Computed values

Calculations on ZrTiN2 (P-6m2) (biaxial ε∥ = +0.75%, (0001) plane) with LDA yield a near-Fermi-level density of states (DOS, window half-width ≈ 0.2 eV) of 0.258 states/eV per atom, a ΔE vs. the undeformed cell of 1.964 meV atom⁻¹ and an average in-plane stress (σxx + σyy)/2 (tensile > 0) of 4.755 GPa.
Calculations on AuAg2In (Fm-3m) with MACE-MPA-0 (machine-learned potential) yield a stiffness matrix element C11 of 70.67 GPa, a stiffness matrix element C12 of 85.93 GPa and a stiffness matrix element C44 of 37.83 GPa.
With PBEsol, we obtain for WO3 (P-421m) (remark: doubtful: it includes the strain energy of another functional's geometry) a formation enthalpy of -2.20 eV/atom. In the lab, WO3 (P21/c) shows a formation enthalpy of -842.9 kJ/mol, or -2.184 eV/atom.
With PBEsol, we obtain for CuZnO2 (P3m1) a near-Fermi-level density of states (DOS, window half-width ≈ 0.2 eV) of 0.642 states/eV per atom and an average vF of 2.211 10⁵ m/s.
Calculations on AgAl (P-6m2) with revPBE yield a lowest ω_opt(Γ) (< 0 if imaginary) of 118.7 1/cm.
Calculations on CuAu-ordered Ga2SbAs (P-4m2) (under 4 GPa) with AM05 yield a volume per atom of 24.7 Å3/atom.
With LDA, we obtain for CdI2-type tin diselenide a volume per atom of 24.5 Å3/atom. In experiments on SnSe2 (P-3m1), the volume is 25.64 Å³/atom (diffraction).
With PBE, we obtain for Ba2NF (P-3m1) (biaxial ε∥ = +1.5%, (0001) plane) (remark: without LO-TO splitting) a highest phonon wavenumber at q = 0 (without LO–TO splitting) of 398 1/cm.
With PBE+U, we obtain for Cu2FeO3 (Pc) a volume per atom of 10.9 Å3/atom.
With PET-OMat-S (machine-learned potential), we obtain for CrTiN2 (P4/mmm) (-3% [001] uniaxial strain, lateral dimensions fixed) a ΔE vs. the undeformed cell of 14.14 meV atom⁻¹ and a uniaxial stress (tension positive) of -17.64 GPa.
With PET-OMat-S (machine-learned potential), we obtain for BaSrHf2O6 (P4/mmm) (at 7.5 GPa) a volume per atom of 13.9 Å3/atom.
With PBEsol, we obtain for Co3Sn3Si (Cm) a volume per atom of 16.3 Å3/atom.
Calculations on Ir3Ag2Cu (P3m1) with PBEsol yield a near-Fermi-level density of states (DOS, window half-width ≈ 0.4 eV) of 0.889 states/eV per atom.
With PBEsol, we obtain for a sheet of NbMoSe4 (+1.6% equibiaxial in-plane strain) a work function φ of 5.56 eV.
Calculations on AgIn3 (I4/mmm) (biaxial ε∥ = -2%, (001) plane) with PBEsol yield a near-Fermi-level density of states (DOS, window half-width ≈ 0.2 eV) of 0.416 states/eV per atom, an average vF of 12.49 10⁵ m/s, a ΔE vs. the undeformed cell of 6.184 meV atom⁻¹ and an average in-plane stress (σxx + σyy)/2 (tensile > 0) of -1.704 GPa.
With PBE, we obtain for Ni2CuPb (P3m1) (remark: doubtful: the result may have an error that comes from the set-up or the analysis) a mean distance between the Pb site and its first-shell neighbors of 2.789 Å.
Calculations on Cu5Ni2Pt (Pm) (under 6 GPa) with rVV10 yield a near-Fermi-level density of states (DOS, window half-width ≈ 0.2 eV) of 0.664 states/eV per atom.
With PET-OMat-S (machine-learned potential), we obtain for Ni2In-type Cu2In a formation enthalpy of 0.09 eV/atom. Experiment gives it a formation enthalpy of -24 kJ/mol, or -0.0829 eV/atom (η).
Calculations on Li2GeMoO6 (R-3) (sheared by +3% between the [11-20] and [1-100] axes) with HSE06@PBE yield a computed VBM–CBM gap of 3.96 eV.
With PET-MAD-S 1.6 (machine-learned potential), we obtain for Zn2GeSiN4 (Pc) (-2.4% axial strain in the [001] direction) a ΔE vs. the undeformed cell of 5.852 meV atom⁻¹ and a uniaxial stress (tension positive) of -7.113 GPa.
Calculations on CoNi3Si8 (Pmmm) (biaxial ε∥ = -2%, (001) plane) with PET-OMAD-S (machine-learned potential) yield a ΔE vs. the undeformed cell of 9.576 meV atom⁻¹ and an average in-plane stress (σxx + σyy)/2 (tensile > 0) of -6.067 GPa.
Calculations on Hf2Zr3Se10 (C2/m) (+1.5% axial strain in the [010] direction) with WC (remark: doubtful) yield a near-Fermi-level density of states (DOS, window half-width ≈ 0.4 eV) of 0.344 states/eV per atom.
With LDA, we obtain for TaTi2C2Si (P3m1) (remark: doubtful: the average over energy may be far from the value at the Fermi level itself, and can even change the other way) a near-Fermi-level density of states (DOS, window half-width ≈ 0.4 eV) of 0.338 states/eV per atom.
With LDA, we obtain for FeB4 (Pnnm) (at 10 GPa) a computed VBM–CBM gap of 0.00 eV. Experimentally, FeB4 (Pnnm) at ambient pressure has a band gap of 0 eV (a metal, no gap).